DFT results

HgZn4SeTe4 [R3m], (11-20) surface, 6.4 Å film
functional: r²SCAN
specific surface energy: 0.26 J/m²

HfPdNiAl [P-3m1], (11-20) surface, 10.4 Å film
functional: r2SCAN+rVV10
electron work function: 4.49 eV

cesium lithium iron sulfide (CsLiFeS₂) [Cmme], Br incorporated on the S sublattice, substituted fraction x = 1/12
functional: r²SCAN
cell spin magnetic moment: 23 Bohr magnetons
largest on-site spin moment: 3.381 Bohr magnetons

Ga₂In₃P₄Sb(112̄0) surface [R3m], t_film = 4.1 Å
functional: HSE
electron affinity: 3.50 eV

gadolinium palladium silicide (GdPd₂Si) [Pnma]
functional: HISS
net magnetization: 1.79 Bohr magnetons per atom

Ag2ZnSiS4 [Pc], Cd substituting for Zn, 1 in 4
functional: HSE
length of lattice vector a: 6.481 Å
b-axis lattice constant: 6.661 Å
cell length c: 10.24 Å
⟨dNN⟩ (dopant site, 4-fold coordination): 2.523 Å
volume change per atom: 1.662 %

inverse spinel Co₂NiO₄ [Imma]
functional: HSE12s
electronic density of states near the Fermi level (within about 0.4 eV): 0.000 states/eV per atom
largest on-site spin moment: 2.629 Bohr magnetons

scandium thallium sulfide (ScTl₅S₄) [C2/m], two-dimensional crystal, 2-layer-thick film
functional: TASK
electron affinity: 2.86 eV

intermetallic Ti₈MnCu₃ [P4/mmm], Pt incorporated on the Cu sublattice (site 1 of 2), substituted fraction x = 1/12
functional: SCAN+rVV10
electronic density of states near the Fermi level (within about 0.4 eV): 0.933 states/eV per atom

intermetallic Au₂Ag₃ [Fdd2]
functional: PET-OMAD-S (machine-learned potential)
lowest q = 0 optical phonon frequency ν_opt (minus sign if imaginary): 14.81 1/cm

Ca2PtAuN [P4/mmm], S substituting for N, 1 in 8
functional: optB86b-vdW
electronic density of states near the Fermi level (within about 0.4 eV): 0.420 states/eV per atom

Mg2Si [Pnma], Pb substituting for Mg (12-fold site), 1 in 16
functional: MACE-MPA-0 (machine-learned potential)
ΔE_sub: 1.20 eV

S₃SbSi [R3̄]
functional: r2SCAN+D3(BJ)
photon energy at which the absorption coefficient reaches 10 μm⁻¹: 2.126 eV
optical reflectance for 589 nm light: 35.54 %
absorption index k at 589 nm: 0.450
refractive index at 193 nm: 1.614
absorption index k at 193 nm: 1.448

intermetallic MgW₄Ir₅(110) surface [P4/mmm], t_film = 5.9 Å
functional: rev-vdW-DF2
remark: doubtful: it includes the strain energy of another functional's geometry
specific surface energy: 3.38 J/m²

intermetallic LaY₃Ag₂(110) surface [P4/mmm], t_film = 10.1 Å
functional: GGA-PBEsol
electronic density of states near the Fermi level (within about 0.2 eV): 1.089 states/eV per atom

AgGaHgS₂Se₂Zn [Cm]
functional: GGA-PBEsol
mass density: 5.949 g/cm^3
mean nearest-neighbor separation: 2.381 Å
length of lattice vector a: 14.95 Å
b-axis lattice constant: 3.981 Å
cell length c: 7.073 Å
conventional-cell β: 118.0 deg

Na2AuSb [Cmcm], Ge substituting for Sb, 12.5% Ge
functional: DFT-LDA
calculated occupied-unoccupied gap: 0.000 eV

intermetallic Ag₈Sn [I4/mmm]
functional: PET-OMat-S (machine-learned potential)
lowest q = 0 optical phonon frequency ν_opt (minus sign if imaginary): 71.23 1/cm

magnesium carbide (MgC₂) [P4₂/mnm], As incorporated on the Mg sublattice, substituted fraction x = 1/16
functional: r²SCAN
cell spin magnetic moment: 1 Bohr magnetons
largest on-site spin moment: 0.337 Bohr magnetons

intermetallic V₄W₃ [I4/mmm], neutral W vacancy defect (14-fold site), 35-site supercell
functional: r2SCAN+SOC
electronic density of states near the Fermi level (within about 0.4 eV): 1.073 states/eV per atom

manganese iron germanide (MnFe₆Ge) [P6̄m2], neutral interstitial O atom, 24-site supercell
functional: HSE
electronic density of states near the Fermi level (within about 0.4 eV): 0.350 states/eV per atom
spin polarization near the Fermi level: -37.49 %
cell spin magnetic moment: 63.92 Bohr magnetons
largest on-site spin moment: 3.873 Bohr magnetons

half-Heusler CoGeNb, neutral Ge vacancy defect, 48-atom supercell, referenced to the pure elements
functional: PET-OMat-S (machine-learned potential)
ΔEf: 4.48 eV

Ta2Rh3 [Fdd2]
functional: GGA-PBEsol
electronic density of states near the Fermi level (within about 0.2 eV): 0.698 states/eV per atom
Hill shear modulus: 83.39 GPa
Young's modulus E in the Hill approximation: 226.2 GPa
VRH Poisson's ratio: 0.356
longitudinal wave velocity of the polycrystalline aggregate: 5.042 km s⁻¹
transverse wave speed cT in a polycrystalline solid: 2.384 km s⁻¹

SrPt2ZnIn [I-4m2], neutral Pt vacancy, 25-atom cell
functional: GGA-PBEsol
electronic density of states near the Fermi level (within about 0.4 eV): 0.445 states/eV per atom

AuCu4Zn4 [I4/mmm], In substituting for Zn, 1 in 12
functional: r2SCAN+SOC
remark: doubtful: it includes the strain energy of another functional's geometry
ΔE_sub: 0.55 eV

AlC₂Zr₃ MAX phase, Pd incorporated on the Al sublattice, substituted fraction x = 1/6
functional: GGA-PBEsol
ΔE_sub: 0.06 eV

α-Ti
functional: MEAM (force field)
cell volume per atom: 17.4 Å³ per atom
measured: volume = 17.66 Å³/atom (diffraction)

indium gallium aluminum antimonide (InGa₄AlSb₆) [P2], neutral Sb vacancy defect (next to 1 Al, 2 Ga and 1 In), 24-atom supercell, referenced to the pure elements
functional: r²SCAN
remark: doubtful: the k-mesh, or the interpolation on it, may be too coarse
ΔEf: 2.67 eV

Cu₂MgSe₄Si [Pmn2₁], Cd incorporated on the Cu sublattice, substituted fraction x = 1/8
functional: r²SCAN
calculated largest eigenvalue gap in the neighborhood of the Fermi level: 1.111 eV
calculated occupied-unoccupied gap: 0.000 eV

platinum titanium niobium sulfide (PtTiNb₂S₈) [P3m1], neutral Nb vacancy defect (site 1 of 2), 36-site supercell
functional: BEEF-vdW
electronic density of states near the Fermi level (within about 0.4 eV): 0.422 states/eV per atom

platinum palladium selenide (Pt₃PdSe₈), neutral Pt on the Pd site in a sheet, 48-atom supercell, referenced to the pure elements
functional: PET-OMat-S (machine-learned potential)
ΔEf: -0.45 eV

cesium thallium vanadium selenide (Cs₂TlVSe₄) [I4̄2m], (100) surface plane, t_film = 4.2 Å
functional: HSE
mean nearest-neighbor separation: 2.744 Å
film thickness (nucleus to nucleus): 2.439 Å
minimum distance between any two atoms: 2.283 Å